PBE predicts that GeSi7 (P-4m2, tetragonal) (-1% (001) biaxial strain) (remark: without LO-TO splitting) has a highest zone-center phonon frequency of 500 cm-1.

PET-OMat-S (machine-learned potential) predicts that Cu2AgCo (Pmm2, orthorhombic) (+1.6% [001] uniaxial strain) has a volume of 13.3 Å³/atom.

PBEsol gives chalcopyrite ZnSiAs2 (-2% (001) biaxial strain) (remark: without LO-TO splitting) a highest zone-center phonon frequency of 401 cm-1.

PET-OMat-S (machine-learned potential) predicts that InAl3P4 (Amm2, orthorhombic) (+0.75% [100] uniaxial strain) has a volume of 22.2 Å³/atom.

PBE gives CSi3 (P3m1, trigonal) (-0.5% [0001] uniaxial strain) a lowest optical phonon at the zone centre (negative if imaginary) of 133.5 cm⁻¹.

HSEsol predicts that a sheet of WMoS4 (remark: doubtful: the step to a band edge, which was taken from another method's bands, may not hold here) has an electron affinity of 5.83 eV.

PBE predicts that ZrTi7N4 (Amm2) (-2% uniaxial strain along [001]) (remark: without LO-TO splitting) has a highest zone-center phonon frequency of 654 cm-1.

PBE+D3(BJ) gives corderoite (Hg3S2Cl2) (I213) (at 4 GPa) a lowest optical phonon at the zone centre (negative if imaginary) of 37.24 cm⁻¹.

PBEsol predicts that NbTiCN (P3m1, trigonal) has a calculated band gap of 0.00 eV.

MACE-MPA-0 (machine-learned potential) gives Gd2SbO2 (I4/mmm, tetragonal) a volume of 20.4 Å³/atom.

PBEsol predicts that InLaMgO4 (I4mm, tetragonal) (with the lattice vectors of MgLaYO4) has a hole mass (harmonic mean over directions) of 2.126 m_e.

PBE predicts that AlScP2 (P3m1, trigonal) (4 GPa) has a volume of 22.3 Å³/atom.

SevenNet-0 (machine-learned potential) predicts that ZrSi5N8 (Pm) has a formation energy of -1.06 eV/atom.

PBEsol gives CaIrSi3 (I4mm) (remark: doubtful: it includes the strain energy of another functional's geometry) a formation energy of -0.68 eV/atom.

PBEsol gives Al5Nb (P6322, hexagonal) (remark: doubtful) a density of states within about 0.4 eV of the Fermi level of 0.495 states/eV per atom.

PBEsol gives Au2Hf (I4/mmm, tetragonal) (2 GPa) (remark: without LO-TO splitting) a highest zone-center phonon frequency of 152 cm-1.

PET-OMAD-S (machine-learned potential) predicts that WNbCN (R3m) has a volume of 10.6 Å³/atom.

LDA predicts that a two-dimensional crystal of SnSe2 (with the lattice vectors of SnS2) has an ionization energy of 5.60 eV.

MACE-MPA-0 (machine-learned potential) predicts that Zn2SiGeSb4 (Pc, monoclinic) has a volume of 28.9 Å³/atom.

PBEsol gives ZrGeSi2O8 (I-4, tetragonal) (-0.75% (001) biaxial strain) a lattice constant a of 4.547 Å, a lattice constant c of 10.86 Å, a density of 5.149 g/cm³, a mean distance to the nearest neighbour of 1.716 Å, a shortest distance from Ge to its first shell of neighbours of 1.903 Å and a longest distance from Ge to its first shell of neighbours of 1.903 Å.

PBE predicts that Nb2O5 (P2/m, monoclinic) has a formation energy of -2.62 eV/atom. When it is measured, the formation enthalpy is -454 kcal/mol, or -2.812 eV/atom (high-temperature form, 298 K).

PBE gives FeLiAs (P4/nmm, tetragonal) a volume of 14.6 Å³/atom. Experimentally, it has a volume of 14.94 Å³/atom (100 K, diffraction).

PBE predicts that Ga4Cr (Im-3m, cubic) has a calculated band gap of 0.00 eV.

PET-OMAD-S (machine-learned potential) gives HgCdTe2 (P3m1, trigonal) (+1% [11-20] uniaxial strain) a volume of 34.5 Å³/atom.